Calculated properties

PBE+U run on GdPtAu3B [P6/mmm, No. 191] finished: largest single-site spin moment (m_max) = 6.990 μB
PBE run on Cr2Nb4Ge5 [Ibam, No. 72] finished: largest single-site spin moment (m_max) = 1.460 μB
PBE+U run on double perovskite Ba2CoWO6 finished: largest single-site spin moment (m_max) = 2.750 μB [experiment: ordered moment = 2 μB (for Co, at 2 K, by neutron diffraction, on a powder)]
PBEsol run on FeGaO2Cl2, sheet finished: largest single-site spin moment (m_max) = 3.674 μB
PBE run on hexagonal gadolinia [P-3m1, No. 164] finished: largest single-site spin moment (m_max) = 6.883 μB
PBE run on Cr2O3 [R-3c], +0.5% biaxial strain in the (11-20) plane finished: largest single-site spin moment (m_max) = 2.818 μB [experiment: unstrained Cr2O3 (R-3c): ordered moment = 2.8 μB (for Cr, 4.2 K)]
AM05+U run on nickel(II) oxide (NiO) [R-3m, No. 166], +3% biaxial (0001) strain at constant perpendicular cell length finished: largest single-site spin moment (m_max) = 1.685 μB [experiment: unstrained NiO (NaCl type, rhombohedrally distorted, R-3m): ordered moment = 1.8 μB (for Ni)]
PBE run on Mo4NiP [P4/mcc, No. 124] finished: largest single-site spin moment (m_max) = 0.220 μB
HSEsol run on Ba2OsGaO6 [Fm-3m, No. 225] (remark: not the ground state) finished: largest single-site spin moment (m_max) = 1.414 μB
r2SCAN run on Sr2Ca2Mn9O17 [C2, No. 5] finished: largest single-site spin moment (m_max) = 4.280 μB
HSEsol run on Cu2CoSiS4 [I-42m, No. 121], (001) in-plane biaxial strain of +1.6% finished: largest single-site spin moment (m_max) = 2.526 μB
PBE+U run on K4CoGe2O7 [P-1, No. 2] finished: largest single-site spin moment (m_max) = 2.670 μB
r2SCAN run on YCrO3 [Pm-3m], on the lattice of YTiO3 finished: largest single-site spin moment (m_max) = 2.700 μB [experiment: unstrained YCrO3 (orthorhombic perovskite, Pnma): ordered moment = 2.45 μB (for Cr, 12 K, neutron powder diffraction)]
PW91 run on Li8VO6 [R-3, No. 148], +2.25% biaxial (0001) strain at constant perpendicular cell length finished: largest single-site spin moment (m_max) = 0.946 μB
PBE run on K2MnPI [Ima2, No. 46], (100) in-plane biaxial strain of +1% (remark: not the ground state) finished: largest single-site spin moment (m_max) = 3.967 μB, E_strain = 0.702 meV/atom, half-trace of the in-plane stress tensor (compression negative) = 0.318 GPa
PBEsol run on karelianite (vanadium(III) oxide) finished: largest single-site spin moment (m_max) = 1.013 μB [experiment: ordered moment = 1.2 μB (for V)]